Zr2AlC [No. 166], cell parameters taken from Zr2GaC
functional: DFT (PBEsol)
e-ph resistivity at 300 K (I ∥ ab): 16.55 μΩ-cm
c-axis ρe-ph at 300 K: 65.03 μΩ-cm
λ: 0.338
mean free path of electrons at 300 K: 8.544 nm

NaCl-type SrO, [001], [110] shear strain component = +1.2%
functional: rigid-ion Morse (force field)
remark: without LO-TO splitting
highest Γ-point phonon frequency: 299 cm-1
measured: unstrained SrO (Fm-3m): highest zone-centre phonon = 227 cm⁻¹ (infrared dielectric response)

fluorite CdF2 [Fm-3m], -2.25% uniaxial strain along [111], other dimensions held
functional: HSE06 hybrid DFT
calculated Eg: 5.2 eV
measured: unstrained CdF2 (Fm-3m): band gap = 8.0 eV (approximate)

NbPtZn [No. 187]
functional: PET-MAD-S 1.6 (machine-learned potential)
minimum optical phonon frequency ω_min at the Γ point (imaginary modes negative): 79.23 cm-1

Fe5W3 [R32]
functional: DFT (PBEsol)
B0: 242 GPa

TiMo5IrAg [Pmm2]
functional: HSE06 hybrid DFT
remark: doubtful: it includes the strain energy of another functional's geometry
enthalpy of formation: 0.1 eV atom⁻¹

Ti2Se3 [No. 167], under biaxial strain of -0.5% in the (0001) plane
functional: BLYP
DOS within ~0.2 eV of EF: 0.786 states/eV per atom

PbSnSeS [No. 25], (100)-plane biaxial strain: +3%, cell clamped out of plane
functional: r²SCAN+rVV10+SOC
calculated Eg: 0.0 eV

Cu3Si [Pmmm]
functional: r²SCAN-L
DOS within ~0.2 eV of EF: 0.314 states/eV per atom
average electron speed at the Fermi level: 8.259 10⁵ m/s

K2TiTeO6 [No. 225]
functional: MGGAC
calculated Eg: 2.3 eV

Ca2CuB [R3m]
functional: r2SCAN meta-GGA
e-ph resistivity at 300 K (I ∥ ab): 21.16 μΩ-cm
c-axis ρe-ph at 300 K: 56.66 μΩ-cm
λ: 0.350
mean free path of electrons at 300 K: 8.139 nm

Mg2Cd2SeTe3 [Fmm2]
functional: r2SCAN meta-GGA
hole effective mass mh* harmonically averaged over directions: 0.401 m₀

AgCuAl2O4 [No. 187]
functional: DFT (PBEsol)
me*: 0.70 m₀

SrNiBr6 [No. 166], cell parameters taken from RaNiBr6
functional: HSE06 hybrid DFT
minimum optical phonon frequency ω_min at the Γ point (imaginary modes negative): -26.76 cm-1

Ti2VZn [P4/mmm]
functional: optB88-vdW
DOS within ~0.2 eV of EF: 1.397 states/eV per atom
average electron speed at the Fermi level: 2.536 10⁵ m/s

TiAs2S6 [No. 146]
functional: rVV10
remark: without LO-TO splitting
highest Γ-point phonon frequency: 371 cm-1